Task: estimate the DFT (r2SCAN) result for Co2ZnGa (I4/mmm).
Answer: average volume per atom 11.8 Å3/atom

Q: What does r2SCAN+rVV10 give for ordered Sn0.375Ge0.5Si0.125 (C2)?
A: The average volume per atom is 26.3 Å3/atom.

Task: estimate the hybrid DFT (HSE06) result for Ga3NaN3H (P3m1).
Answer: average volume per atom 11.7 Å3/atom

Task: estimate the r2SCAN+rVV10 result for Ta3Te2 (I4/mmm).
Answer: average volume per atom 22.3 Å3/atom

Q: What does r2SCAN+rVV10 give for MnNbTe (F-43m)?
A: The average volume per atom is 17.4 Å3/atom.

Task: estimate the DFT (r2SCAN) result for In2Ni3Se2 shandite.
Answer: average volume per atom 17.1 Å3/atom

Q: What does hybrid DFT (HSE06) give for Ag2ZnSnS4 (AZTS) (I-42m)?
A: The average volume per atom is 23.2 Å3/atom.

Task: estimate the DFT (r2SCAN) result for MgTeO4 (Cmmm).
Answer: average volume per atom 11.1 Å3/atom

Q: What does DFT (r2SCAN) give for Cu3Li3As2S8 (P-4)?
A: The average volume per atom is 19.0 Å3/atom.

Q: What does DFT (r2SCAN) give for LiB2C2 (Pnnm)?
A: The average volume per atom is 9.0 Å3/atom.

When ZrS (P4/nmm) is measured, the volume is 19.88 Å³/atom (diffraction).
Task: estimate the DFT (r2SCAN) result for WC-type ZrS (P-6m2).
Answer: average volume per atom 17.9 Å3/atom

Q: What does r2SCAN+D4 give for NbH (R-3m)?
A: The average volume per atom is 10.8 Å3/atom.

Task: estimate the DFT (r2SCAN) result for Os3RuSi4 (Im-3m).
Answer: average volume per atom 12.6 Å3/atom

Q: What does DFT (r2SCAN) give for Nb4C3O2 (C2/m)?
A: The average volume per atom is 12.0 Å3/atom.

In experiments on Ag3PO4 (P-43n), the volume is 13.68 Å³/atom (diffraction).
Task: estimate the DFT (r2SCAN) result for Ag3PO4 (P-43n).
Answer: average volume per atom 13.6 Å3/atom

Task: estimate the DFT (r2SCAN) result for Cu2CdSiTe4 (I-4).
Answer: average volume per atom 28.1 Å3/atom